First-principles data

r2SCAN+rVV10 gives Li2PaCl6 (P-31c) a K0 of 25 GPa.
Measurements on InTe (tetragonal TlSe-type, I4/mcm) find a band gap of 0.4 eV (77 K, scanning tunnelling spectroscopy). r2SCAN meta-GGA predicts that InTe (C2/m) has a calculated minimum direct band gap of 1.22 eV and a calculated Eg (with SOC) of 1.15 eV.
Experimentally, UCoGa5 (P4/mmm) has a volume of 17.21 Å³/atom (diffraction). r2SCAN meta-GGA predicts that UCoGa5 (P4/mmm) has a cell volume per atom of 17.1 Å³ per atom.
r2SCAN meta-GGA gives PtTl2 (P6_3/mmc) a crystallographic density Dx of 13.03 g/cm3, an energy relative to competing phases of 162 meV/atom, a cohesive energy of the solid of 3.25 eV/atom and a DOS at the Fermi level of 0.38 per eV per atom.
GGA-PBEsol gives CeNiCu (Pnma) an E_f of -0.22 eV/atom.
r2SCAN meta-GGA predicts that Ir7Ga8 (Pm-3m) has a magnetization M of 0.00 μB per atom.
r2SCAN meta-GGA predicts that Ti4V2Au5C5 (P6_3/mmc) has a K0 of 196 GPa.
r2SCAN+rVV10 predicts that a neutral silver vacancy (V_Ag) in Ag3Si5As6 (I-43m) (Ag-rich conditions) has a formation energy of 0.65 eV.